{"compound": "high-pressure monoclinic NbS3", "method": "r2SCAN+D4", "mean atomic volume [A^3/atom]": 19.0}
{"compound": "LuVO4", "space_group": "Cmcm", "method": "r²SCAN", "modulus of rigidity (G) [GPa]": 42, "modulus of elasticity [GPa]": 108}
{"compound": "Ba2NbN3", "space_group": "C2/c", "system": "(010) face", "method": "r2SCAN+rVV10", "ionization energy [eV]": 2.27}
{"compound": "AgCdInS3", "space_group": "P2_1", "system": "elements: metals", "method": "r²SCAN", "formation energy of the most stable exchange antisite pair [eV]": 0.25}
{"compound": "CaNbB4", "space_group": "P6/mmm", "method": "GGA-PBEsol", "formation enthalpy [eV/atom]": -0.59}
{"compound": "chalcopyrite ZnSiAs2", "space_group": "I-42d", "method": "derived from HSE06, and from the study of doping limits (r2SCAN+rVV10, against HSE06's band edges)", "energy difference between the n-type and p-type doping limits [eV]": 1.76}
{"compound": "InRuO4", "space_group": "I4_1md", "method": "r²SCAN", "bulk modulus [GPa]": 198}
{"compound": "YW15C16", "space_group": "Fmm2", "method": "r²SCAN", "bulk modulus [GPa]": 367}
{"compound": "Cs2NiAs2", "space_group": "Cmcm", "method": "HSE", "calculated direct band gap [eV]": 1.82, "calculated E_gap with SO coupling [eV]": 1.57}
{"compound": "La2Cu2In", "space_group": "P4/mbm", "method": "r2SCAN+rVV10", "mean atomic volume [A^3/atom]": 23.9, "measured": "volume = 24.39 Å³/atom (diffraction)"}
{"compound": "CaPdIn2", "space_group": "Cmcm", "system": "neutral vacant calcium site", "method": "r²SCAN", "change in net magnetic moment per vacancy [μ_B]": 0.00}
{"compound": "LuCrO4", "space_group": "I4_1/amd", "method": "r2SCANh", "magnetic moment per atom [Bohr magnetons per atom]": 0.17}
{"compound": "C14 YMg2", "space_group": "P63/mmc", "system": "(10-12) surface", "method": "r²SCAN", "work function [eV]": 3.29}
{"compound": "stannite-type Cu2CdGeTe4", "system": "(001) face, slab: large", "method": "r2SCAN+rVV10", "O adsorption energy with the functional used in this calculation [eV]": 1.109, "OOH adsorption energy E_ads from the exchange-correlation functional used in this trial [eV]": 4.17, "adsorption energy difference (O minus OOH) calculated with the trial's exchange-correlation functional [eV]": -3.06}
{"compound": "ZrNi2Al5", "space_group": "I4/mmm", "method": "r²SCAN", "resistivity × mean free path (ρλ) [10⁻¹⁶ Ω m²]": 16.7, "best-axis ρλ product [10⁻¹⁶ Ω m²]": 13.3, "worst-axis ρλ product [10⁻¹⁶ Ω m²]": 34.0, "current spin polarization P (majority minus minority) [%]": 0.00}
{"compound": "Pb15Zr16TiO48", "space_group": "P1", "method": "r²SCAN", "formation enthalpy [eV/atom]": -2.73}
{"compound": "Hf5ZrN4", "space_group": "C2/m", "method": "r²SCAN", "bulk modulus [GPa]": 212}
{"compound": "HfCoGa5", "space_group": "P4/mmm", "system": "interstitial hydrogen", "method": "r²SCAN", "binding energy (BE) of one additional H atom [eV]": -0.85, "partial atomic volume of a single added H atom [Å^3]": 2.6, "change in total cell magnetisation on addition of one hydrogen atom [μ_B]": 0.00}
{"compound": "CdIn4As4Se", "space_group": "Pmn2_1", "method": "HSE", "calculated direct band gap [eV]": 0.45, "calculated E_gap with SO coupling [eV]": 0.36}
{"compound": "monoclinic LaTaO4", "system": "(012) face", "method": "r²SCAN", "surface energy [J m-2]": 0.93}
{"compound": "Hg4MnTe4Se", "space_group": "I-4", "method": "GGA-PBEsol", "magnetic moment per atom [Bohr magnetons per atom]": 0.00}
{"compound": "Hf7TiO16", "space_group": "P1", "method": "r²SCAN", "ε_elec from r2SCAN": 4.94}
{"compound": "Zr3Ta3N", "space_group": "Fd-3m", "system": "interstitial fluorine", "method": "r²SCAN", "binding energy (BE) of one additional F atom [eV]": 4.19, "partial atomic volume of a single added F atom [Å^3]": 3.5, "change in total cell magnetisation on addition of one fluorine atom [μ_B]": 0.00}
{"compound": "CaZn2N2", "space_group": "P-3m1", "system": "(20-21) face", "method": "r²SCAN", "surface energy [J m-2]": 1.10}